DFT results

Cu2BeGeTe4(211) surface in I-42m, No. 121; r2SCAN+rVV10; surface energy γ 0.5 J/m²
CdSiP2 in I-42d, atoms: as cut; G0W0@r2SCAN; calculated E_g^G₀W₀ 2.10 eV; vs experiment: band gap 2.2 eV
Nd11Ir4Tl9(100) surface in Cmmm, No. 65; r²SCAN; workfunction 2.8 eV
DyGa in Cmcm, No. 63; r²SCAN (remark: 4f moments left out); magnetization M 0.1 μ_B/atom
Sr3Ge2O7 in I4/mmm; HSE06; calculated VBM–CBM gap 3.4 eV
Cd7ZnTe8 in F-43m, No. 216, lithium at an interstitial site; the study of a defect (r2SCAN+rVV10, against HSE06's band edges); defect formation energy for a midgap Fermi level, minimized over the allowed atomic chemical potentials 0.10 eV; ΔE_f of the interstitial (E_F at mid-gap, μ of the pure element) -1.15 eV
Ir4CuB3 in Pmmm, (016) surface; r²SCAN; surface energy γ 2.2 J/m²
Ba2SeO5 in I4mm; r2SCAN+rVV10; magnetization M 0.0 μ_B/atom
Al31Ge16BiTe16 in P2, No. 3; HSEsol; calculated fundamental gap including spin–orbit effects 0.92 eV; density 4.16 g/cm³; E_hull (compound itself excluded from the hull) 26 meV/atom
KNaTiO3 in Cmcm, No. 63; HSE06; V/N 15 Å3/atom
Ni2FeO4 in Fd-3m; r²SCAN; bulk modulus B 206 GPa
Ba2WO5 in Pnma, No. 62; r2SCAN+rVV10, with faces that a learned potential relaxed and DFT didn't; E_f (5 nm NP, from slabs relaxed by MLIP, not DFT) -2.922 eV per atom
CsO2 in C2/m, No. 12; r²SCAN; degree of elongation of the equilibrium particle shape 1.1; equilibrium crystal shape (ECS) flatness 1.01; dominant facet family's share of the equilibrium crystal shape (ECS) area 66 %; mean surface energy of the equilibrium morphology 0.12 J/m²; energy of formation for a particle 5 nanometres in size -0.929 eV per atom; Wulff crystal sphericity 0.80
Ti3GeO8 in C222, No. 21; r²SCAN; V/N 11 Å3/atom
Pb4Bi2Te7(0001) surface in R-3m, No. 166; r2SCAN+rVV10; surface energy γ 0.1 J/m²
TiTe4(110) surface in P4/mcc, No. 124; r²SCAN; surface energy γ 0.1 J/m²
Li2C2N8·2H2O(101) surface in P-1, No. 2; band alignment in G0W0 (on r2SCAN's bands); G0W0 ionization potential 8.95 eV; electron affinity χ of the lowest-energy surface from G_0W_0 1.62 eV
scheelite ZrGeO4; r²SCAN; magnetization M 0.0 μ_B/atom
ZnC4N2H14Cl4 in P2_1/c, No. 14; r2SCAN+D4; bulk modulus B 24 GPa
orthorhombic perovskite SrSnO3(001) surface in Pnma, No. 62; r²SCAN; surface energy γ 1.4 J/m²
CaCu2V2O8 in P21/c; r2SCAN+U; bulk modulus B 76 GPa
Y16Hf15SiO56 in R-3m, No. 166; r²SCAN; density 7.40 g/cm³; E_hull (compound itself excluded from the hull) 44 meV/atom; cohesive energy (E_coh) 7.50 eV per atom
Ge2Se3 in P2_1/c, No. 14; r2SCAN+rVV10; density 4.89 g/cm³; E_hull (compound itself excluded from the hull) 37 meV/atom; cohesive energy (E_coh) 3.49 eV per atom
Ba2AuScO4 in P4/mmm; r²SCAN; E_form -2.8 eV per atom